Calculated properties

We ran DFT (r2SCAN) on Y3ZnNiCuAl3 in P-6 and found that its crystal density is 5.161 g/cm³, its mean nearest-neighbour distance is 2.713 Å, its lattice parameter a is 6.984 Å, its cell parameter along the c axis is 4.078 Å and its average distance from the Zn site to its 9 nearest neighbors is 2.901 Å.
When trigonal DyV2O6 in P-31m is calculated with CHGNet 0.3.0 (machine-learned potential), the atomic volume is 11.9 A^3/atom.
When orthorhombic NbRuIrCo in Pmmm (pressure: 1.5 GPa) is calculated with hybrid DFT (HSE06), the average DOS within approximately ±0.2 eV of the Fermi level is 0.464 states/eV per atom and the average electron speed at the Fermi level is 5.985 10⁵ m/s.
We ran AM05 on orthorhombic Hf4CN3 in Pmmm and found that its atomic volume is 11.6 A^3/atom.
We ran AM05 on Cs2NaZnF6 in Fm-3m and found that its atomic volume is 17.0 A^3/atom.
We ran PET-OMAD-S+D3(BJ) (machine-learned potential) on ScSbSe3 in P21/m (remark: without LO-TO splitting) and found that its maximum zone-center phonon frequency (no LO-TO splitting) is 280 cm⁻¹.
We ran DFT (r2SCAN) on rhombohedral Ti7TaC4 in R3m and found that its atomic volume is 13.4 A^3/atom.
When ScMoN3 in Pmc21 is calculated with DFT (PBEsol), the incompressibility is 172 GPa.
We ran r2SCAN+rVV10 on orthorhombic PtCu2 in Cmcm and found that its average DOS within approximately ±0.2 eV of the Fermi level is 0.333 states/eV per atom.
We ran DFT (PBEsol) on monoclinic CsRbLiSb in P21/m and found that its lowest zone-center optical phonon frequency (negative if imaginary) is 38.42 cm⁻¹.
When rhombohedral Lu2AgC in R-3m is calculated with DFT (PBEsol), the c13 is 67.84 GPa, the c33 is 119.3 GPa, the c44 is 41.10 GPa, the isotropically averaged Drude plasma energy is 3.982 eV, the ω_p (basal plane) is 4.265 eV and the Drude ħω_p (c-axis component) is 3.343 eV.
We ran BEEF-vdW on Ba2HfPdO6 in Fm-3m and found that its enthalpy of formation is -2.46 eV/atom.
We ran rSCAN on trigonal CsKBaMnBr6 in P3m1 and found that its net magnetic moment μ is 0.50 μB/atom.
Experimentally, PtS (P42/mmc) has a volume of 18.36 Å³/atom (diffraction). When tetragonal PtS in P42/mmc is calculated with DFT (r2SCAN), the atomic volume is 18.7 A^3/atom.
We ran DFT (r2SCAN) on MgZnSn2As4 in Pc and found that its atomic volume is 26.5 A^3/atom.
We ran GAM on tetragonal CsNaS in P42/mmc and found that its lowest zone-center optical phonon frequency (negative if imaginary) is -107.0 cm⁻¹.
When cubic AlVO4 in F-43m is calculated with DFT (r2SCAN), the conduction-band effective mass is 3.44 m0.
When rhombohedral BSe in R-3m ((0001) biaxial strain, ε = -0.8%) is calculated with r2SCAN+D3(BJ), the lattice parameter a is 3.226 Å, the mean nearest-neighbour distance is 1.880 Å, the minimum first-shell coordination distance d_min of B is 1.680 Å, the longest B bond length in the first coordination shell is 1.680 Å and the strain component in the direction normal to (0001) is 0.304 %.
We ran AM05 on K2NiF4-type Rb2ZnF4 in I4/mmm (remark: without LO-TO splitting) and found that its maximum zone-center phonon frequency (no LO-TO splitting) is 349 cm⁻¹.
When Cd2HgZnTe4 in Pmm2 is calculated with DFT (r2SCAN) (remark: without LO-TO splitting), the maximum zone-center phonon frequency (no LO-TO splitting) is 170 cm⁻¹.
We ran DFT (r2SCAN) on MgAl2SeS3 in Cm and found that its crystal density is 2.650 g/cm³, its mean nearest-neighbour distance is 2.314 Å, its lattice parameter a is 7.381 Å, its unit cell dimension b is 7.464 Å, its cell parameter along the c axis is 5.767 Å and its interaxial angle β in the conventional cell is 91.19 deg.
We ran DFT (LDA) on tetragonal NaAgF4 in I4/mcm (remark: doubtful: it includes the strain energy of another functional's geometry) and found that its enthalpy of formation is -1.88 eV/atom.
We ran DFT (LDA) on rhombohedral GeSbTe3 in R3m (under uniaxial strain of -1.6% in the [1-100] direction) and found that its average DOS within approximately ±0.2 eV of the Fermi level is 0.518 states/eV per atom, its strain energy per atom is 0.888 meV atom⁻¹ and its σ_uniaxial (tensile > 0) is -0.627 GPa.
When orthorhombic MgYNO in Pmc21 is calculated with MACE-MPA-0 (machine-learned potential), the enthalpy of formation is -2.12 eV/atom.